formula & symmetry & system & functional & remark & top optical phonon [cm-1] & lab value \\
\hline
C1 S2 & P4$_2$/mnm & pressure: 0.5 GPa & r2SCAN+rVV10 & without LO-TO splitting & 1537 & C1 S2 (Cmce) at ambient pressure: highest zone-centre phonon 1530 cm⁻¹ (ATR infrared) \\
Sn3As4 & P-43m & at 2 GPa & DFT (LDA) & without LO-TO splitting & 234 & - \\
Ag4 Bi1 Ni4 & I4/mmm & - & PET-OMat-S (machine-learned potential) & without LO-TO splitting & 221 & - \\
ordered Mg$_{0.125}$Zn$_{0.875}$Se & I-42m & - & PET-OMat-S+D3(BJ) (machine-learned potential) & without LO-TO splitting & 316 & - \\
tetragonal CHN & - & pressure: 1 GPa & vdW-DF-cx & without LO-TO splitting & 2860 & - \\
Mg1 Pd5 & C2/m & - & EAM (force field) & without LO-TO splitting & 369 & - \\
C$_5$H$_{10}$N$_2$NiO$_8$ & P-1 & - & rVV10 & without LO-TO splitting & 3390 & - \\
Co1 Rh2 Ta1 & Ama2 & - & DFT-HSE06 & without LO-TO splitting & 277 & - \\